Computed values

Formula & Space group & System & Method & Remark & Calculated band gap [eV] & experiment \\
\hline
Cu₈Ga & #139 & - & HSEsol & - & 0.00 & - \\
SnZrSe2Te2 & C2/m & - & r²SCAN+D3(BJ) & doubtful: it relaxed to a cell whose proportions differ from the given one's by over 8% & 0.00 & - \\
zincblende magnesium telluride & - & (110) plane strained biaxially by +0.5% & PBEsol & - & 2.29 & unstrained MgTe (F-43m): band gap 3.5 eV (quoted in the Experimental column of Table 1) \\
Sb2O5 & Cmmm & - & LAK & - & 0.51 & Sb2O5 (phase not stated): band gap 3.0 eV (anodic passive film on the metal) \\
La2Hf2O5Se2 & I4/mmm & - & HSE06 & - & 2.82 & - \\
Rb₄OsO₄ & #12 & - & vdW-DF-cx & - & 0.28 & - \\
TaMoSi₂C₄ & #156 & ordered, space group P3m1, 40% unlike pairs & HSE06 & - & 0.00 & - \\
chalcopyrite-type CuPN₂ & - & (100) plane strained biaxially by -0.8% & DD-PBE0 & - & 3.17 & - \\
Hf2ZrTaW4Si4 & Amm2 & - & MS-B86bl & - & 0.00 & - \\
BiN₂F₅ & #71 & (100) plane strained biaxially by -1.5% & evGW0@r²SCAN & - & 7.16 & - \\
SnSSe & #186 & (0001) plane strained biaxially by +3% & GW (G0W0@PBE) & - & 1.17 & SnSSe (alloy, P-3m1): band gap 1.59 eV (nanostructure, diffuse reflectance) \\
Pb₃SnSe₄ & #12 & - & PBE0 & - & 0.95 & - \\
C₄H₇I₂NTe₂ & #9 & +1.2% [001] uniaxial strain & HSE06 & - & 2.75 & - \\
B1 gallium monoarsenide & - & lattice parameters set to GaP values & OFR2 & - & 0.00 & unstrained GaAs (zincblende, F-43m): band gap 1.4 eV \\
Pd₄Ni₄Pt & #139 & - & HSE06 & - & 0.00 & - \\
ZrWNbC3 & P3m1 & - & mBEEF & - & 0.00 & - \\
β-UCdO₄ & - & +2.4% [001] uniaxial strain & HSE06 & - & 3.74 & - \\
LiLuS2 & R-3m & -4.5% biaxial strain in the (0001) plane & DD-r²SCANH & - & 2.97 & - \\
PbBPO5 & P3121 & +1.2% biaxial strain in the (10-10) plane & HSE06 & - & 6.00 & - \\
MgCd2Hg2Te5 & Imm2 & - & GW (G0W0@r²SCAN) & - & 1.05 & - \\
cobalt monoaluminide (CoAl) & #198 & - & LDA & - & 0.00 & CoAl (Pm-3m): band gap 0 eV (metallic, no gap) \\
Ir₇Al₃ & #12 & (010) plane strained biaxially by +1% & r2SCAN & - & 0.00 & - \\
MnGe4S5 & I4 & spins ferromagnetic & HSE06 & - & 0.65 & - \\
orthorhombic SiS2 & Ibam & -3% biaxial strain in the (010) plane & RS-DDH & - & 4.60 & - \\
Te₃As₄ & #166 & (0001) plane strained biaxially by -1.2% & HSE06+D3(BJ) & - & 0.00 & - \\
Ti₂Mo₅Co & #47 & +3% [100] uniaxial strain, lateral dimensions fixed & HSEsol & - & 0.00 & - \\
BaSr2CaSn2Ti2O12 & R3m & - & HSE06 & - & 4.12 & - \\
In₂Al₄P₃Sb₃ & #156 & - & HSE06 & - & 0.27 & - \\
C₁₄H₁₈Br₂N₂Pd & #2 & - & rVV10 & - & 1.98 & - \\
Ba2Au4Sn2SeS5Te2 & P1 & on the lattice of Ba2Ag4Sn2SeS5Te2 & HSE06 & - & 0.91 & - \\
Zr2Co3Ni & R-3m & +1.5% biaxial strain in the (10-10) plane, other dimensions held & LDA & - & 0.00 & - \\
C₈O₄Te₂ & #58 & (001) plane strained biaxially by +2% & HSE06+D3 & - & 1.71 & - \\